AlAsO4 [Cmmm] by MACE-MPA-0 (machine-learned potential) → lowest zone-center optical phonon frequency (negative if imaginary) 172.5 cm^-1
Zr2MoRh [P4/mmm], neutral Rh vacancy, 32-atom cell, from the pure elements by hybrid DFT (HSE06) (remark: doubtful: it includes the strain energy of another functional's geometry) → defect formation enthalpy ΔHf 2.77 eV
fcc Ag(3 1 1) surface, film thickness 8.6 Å by HISS → computed band gap 0.00 eV [experiment: bulk Ag (Fm-3m): band gap = 0 eV (a metal, no gap)]
NbW3S7Se [Cm], substitutional Cl impurity at the S site (site 4 of 7), 1 out of 14 by rev-vdW-DF2 → near-Fermi-level density of states (DOS, window half-width ≈ 0.4 eV) 0.183 states/eV per atom
CuPdBiSe3 [P212121] by PET-OMat-S+D3(BJ) (machine-learned potential) (remark: doubtful: it relaxed to a cell whose proportions differ from the given one's by over 8%) → cell volume per atom 22.0 Å3/atom [experiment: volume = 22.66 Å³/atom (diffraction)]
In2GaBSb4 [Pmm2], Pb substituting for In, 1 in 8 by PET-MAD-S 1.6 (machine-learned potential) → energy of substitution 0.87 eV
BiGaTeO6 [P312] by DFT-PBEsol → electron effective mass 0.51 m_e
Sc2In3GaN6(1 0 0) surface [C2/m], film thickness 14.4 Å by r2SCAN+SOC → work function 4.11 eV
Ta2W2SSe7 [Pm], substitutional Sc impurity at the W site (next to 2 S and 4 Se), 1 out of 8 by SOGGA11 → near-Fermi-level density of states (DOS, window half-width ≈ 0.4 eV) 0.416 states/eV per atom
Sr5Cu2O8 [I4/mmm], neutral B interstitial, 45-atom cell, from the pure elements by optB86b-vdW (remark: doubtful: it includes the strain energy of another functional's geometry) → defect formation enthalpy ΔHf -3.52 eV
BeTlSbCl6 [P3] by hybrid DFT (HSE06) → computed band gap 4.75 eV
orthorhombic MgGeN2, substitutional Co impurity at the Ge site, 1 out of 8 by DFT (r2SCAN) → total magnetic moment per cell 5 μB, largest atomic spin magnetic moment 2.931 μB